Simulation summary

1. Rh₂NiF₁₂ (No. 2): r²SCAN+U+rVV10 formation energy -1.70 eV per atom
2. perovskite KCuF3 (I4/mcm): DFT-r2SCAN formation energy -2.39 eV per atom
3. GdKP₄O₁₂ (No. 15): DFT-r2SCAN formation energy -2.65 eV per atom
4. tetragonal Pb₂CsCl₅ (No. 140): r²SCAN+rVV10 formation energy -1.71 eV per atom
5. NdNbO4 (C2/c): DFT-r2SCAN formation energy -3.40 eV per atom
6. Ba3Se4I2 (C2/c): r²SCAN+rVV10 formation energy -1.80 eV per atom
7. RhLuO₃ perovskite: DFT-r2SCAN formation energy -2.41 eV per atom [experiment: formation enthalpy -1180 kJ/mol (at 298 K, by a solid-electrolyte electrochemical cell)]
8. ZnSrAsO (No. 164): DFT-r2SCAN formation energy -1.60 eV per atom